Simulation summary

Within B3PW91, YFBr2 in P63/mmc is found to have a computed minimum direct energy gap of 5.454 eV. rhombohedral HgCaCl₂ in R3̄m (shear strain of +2.25% between the [0001] and [112̄0] directions) was studied in r2SCAN+SOC, where its computed minimum direct energy gap equals 3.554 eV. Within CAM-B3LYP, cubic SnTiBa₂O₆ in Fm3̄m (at 1.5 gigapascals) is found to have a computed minimum direct energy gap of 7.969 eV. Within DFT-HSE06, trigonal Zn₂SiO₄ in P3̄m1 is found to have a computed minimum direct energy gap of 4.346 eV. Measurements on Zn2SiO4 (willemite, R-3) find a band gap of 5.4 eV. monoclinic Zn₂Cd₂Se₃Te in Pm was studied in M08-HX, where its computed minimum direct energy gap equals 4.170 eV. Within HSE06@PBE, cubic SrCl₂ is found to have a computed minimum direct energy gap of 6.847 eV. Experiment gives SrCl2 (Fm-3m) a band gap of 7.5 eV (Cl K and L2). Within SCAN, monoclinic MoCa₂O₅ in C2 is found to have a computed minimum direct energy gap of 3.440 eV. Within DFT-HSE06, orthorhombic GeS₂ in Fdd2 (+1.6% [010] uniaxial strain) is found to have a computed minimum direct energy gap of 3.639 eV, an E_strain of 1.228 meV per atom and a σ (uniaxial, tension positive) of 0.847 GPa. Within TASK, Cu4SnSiS6 in Cm is found to have a computed minimum direct energy gap of 1.010 eV. In the lab, Cu2Sn0.5Si0.5S3 (alloy, Cc) shows a band gap of 1.4 eV. titanite-type CaGe₂O₅ in C2/c (-2% isotropic strain within the (001) plane) was studied in DFT (LDA), where its computed minimum direct energy gap equals 2.945 eV. tetragonal Ag₄NaCl₅ in I4/mmm (+1.5% axial strain along [001] at fixed cross-section) was studied in r2SCAN+D4, where its computed minimum direct energy gap equals 2.976 eV. Within GLLB-SC, chalcopyrite MgSiP2 in I-42d (+3% uniaxial strain along [100], other dimensions held) is found to have a computed minimum direct energy gap of 2.490 eV. As measured, unstrained MgSiP2 (chalcopyrite, I-42d) has a band gap of 2.34 eV (UV-vis-NIR transmittance).